Simulation summary

CHGNet 0.3.0 (machine-learned potential) gives NbPt$_3$ (space group #139) a cell volume per atom of 16.0 Å^3/atom. Experiment gives NbPt3 (P21/m) a volume of 15.35 Å³/atom (diffraction). rVV10 predicts that SnVS$_4$ (space group #164) has a cell volume per atom of 20.9 Å^3/atom. GGA-PBEsol gives Zr2Te (space group Cmcm) (-1.5% biaxial strain in the (010) plane) a cell volume per atom of 21.2 Å^3/atom. GGA-PBEsol predicts that V$_4$Mo$_3$Co (space group #123) has a cell volume per atom of 13.5 Å^3/atom. PET-MAD-S 1.6 (machine-learned potential) gives R-Nb$_2$O$_5$ (-0.75% biaxial strain in the (100) plane) a cell volume per atom of 13.9 Å^3/atom. As measured, unstrained Nb2O5 (C2/m) has a volume of 14.64 Å³/atom (diffraction). r²SCAN gives SrNiBr$_6$ (space group #148) a cell volume per atom of 29.2 Å^3/atom. PET-OMat-S (machine-learned potential) predicts that MgPdAu$_6$ (space group #139) (-0.8% biaxial strain in the (001) plane) has a cell volume per atom of 17.4 Å^3/atom. GGA-PBEsol gives AsInS$_2$ (space group #160) a cell volume per atom of 21.7 Å^3/atom. rev-vdW-DF2 gives Mo3SSe5 (space group Cm) (-1.5% biaxial strain in the (001) plane) a cell volume per atom of 19.6 Å^3/atom. DFT-LDA predicts that CrRh3 (space group Pm-3m) (spins tetrahedral) (remark: doubtful) has a cell volume per atom of 12.7 Å^3/atom. r²SCAN gives Hg2MgSTe2 (space group I-4m2) (-1% biaxial strain in the (110) plane) a cell volume per atom of 31.4 Å^3/atom. rev-vdW-DF2 predicts that Cs$_2$PoI$_6$ (space group #225) (+4.5% biaxial strain in the (110) plane) has a cell volume per atom of 48.7 Å^3/atom. Experiment gives unstrained Cs2PoI6 (Fm-3m) a volume of 45.52 Å³/atom (diffraction). DFT-LDA predicts that C$_5$Br$_8$F$_4$N$_2$O (space group #15) has a cell volume per atom of 18.3 Å^3/atom. r²SCAN predicts that MoCo4Pt (space group F-43m) (+3% biaxial strain in the (001) plane) (remark: doubtful) has a cell volume per atom of 12.7 Å^3/atom. HISS gives CeNiSi (space group I41md) a cell volume per atom of 18.0 Å^3/atom. SevenNet-0 (machine-learned potential) gives Ga$_4$P$_3$F$_3$ (space group #8) a cell volume per atom of 17.9 Å^3/atom. PBE+U gives Y2NiO4 (space group Cmce) a cell volume per atom of 12.4 Å^3/atom. r²SCAN predicts that CoPt$_2$Al$_5$ (space group #139) has a cell volume per atom of 14.1 Å^3/atom. r²SCAN predicts that PbSnO$_3$ (space group #62) (at 6 GPa) has a cell volume per atom of 13.1 Å^3/atom. Experiment gives PbSnO3 (Fd-3m) at ambient pressure a volume of 15.39 Å³/atom (diffraction). r²SCAN predicts that NaErTe$_2$ (space group #166) has a cell volume per atom of 31.3 Å^3/atom. rev-vdW-DF2 gives Ga$_3$AlSe$_3$S (space group #156) (at 4.5 GPa) a cell volume per atom of 21.7 Å^3/atom. GGA-PBEsol gives Au9InSn2 (space group P4/mmm) a cell volume per atom of 18.4 Å^3/atom. MACE-MPA-0 (machine-learned potential) gives LaMnNP (space group #129) a cell volume per atom of 14.7 Å^3/atom. PET-OMat-S (machine-learned potential) predicts that ScAgSe$_2$ (space group #164) (+2.25% biaxial strain in the (10-10) plane) has a cell volume per atom of 22.6 Å^3/atom.